First-principles data

## Nb2CSi (space group R-3m)
PET-OMAD-S (machine-learned potential) results
cell volume per atom: 13.9 Å3/atom

## Bi8Te9 (space group R-3m)
SevenNet-l3i5+D3(BJ) (machine-learned potential) results
cell volume per atom: 33.7 Å3/atom
experiment: volume = 34.02 Å³/atom (diffraction)

## Ag2ClBr (space group Amm2)
DFT (PBEsol) results
cell volume per atom: 21.2 Å3/atom

## ordered EuS0.5Te0.5 (space group P4/mmm)
LAK results
remark: doubtful: it includes the strain energy of another functional's geometry
E_form: -1.91 eV/atom

## Cu2CdZnO4 (space group P4/mmm)
MACE-MPA-0 (machine-learned potential) results
minimum optical phonon frequency ω_min at the Γ point (imaginary modes negative): 75.06 cm⁻¹

## ordered Hf0.5Zr0.5S2 (space group P-3m1)
GW (G0W0 from PBE) results
calculated E_g (direct): 2.388 eV

## MnCuCd2 (space group P4/mmm), -1.2% biaxial strain in the (001) plane
DFT (PBE) results
remark: doubtful
elastic strain energy: 0.567 meV/atom

## ZnCdSeTe (space group P3m1)
PBE0@PBE results
calculated E_g (direct): 2.290 eV

## skutterudite iron triantimonide
DFT (r2SCAN) results
remark: without LO-TO splitting
highest-frequency Γ mode without LO–TO splitting: 268 cm⁻¹

## AuAg2 (space group I4/mmm)
MACE-MPA-0 (machine-learned potential) results
E_form: -0.02 eV/atom

## HfTi3Si3Ge (space group Pm), +1.6% biaxial strain in the (010) plane
DFT (PBEsol) results
lattice parameter a: 5.148 Å
unit-cell parameter b: 3.638 Å
lattice constant c: 6.717 Å
density: 6.321 g cm⁻³
average distance from each atom to its closest neighbor: 2.526 Å
distance from hafnium to the closest atom in its first coordination shell: 2.629 Å

## tetragonal GeS2 (space group I-42d)
DFT (PBEsol) results
electron effective mass m*: 0.82 m₀

## AlBN2 (space group Amm2), at 3 GPa
rev-vdW-DF2 results
ΔV/V_0: -6.189 %

## ordered Na1.5Li1.5P (space group P3m1)
PET-MAD-S 1.6 (machine-learned potential) results
cell volume per atom: 19.1 Å3/atom

## IrCoGe (space group P63/mmc), at 3 GPa
DFT (PBEsol) results
cell volume per atom: 12.5 Å3/atom

## CuNi3 (space group Pm-3m)
DFT (PBEsol) results
calculated band gap E_g: 0.00 eV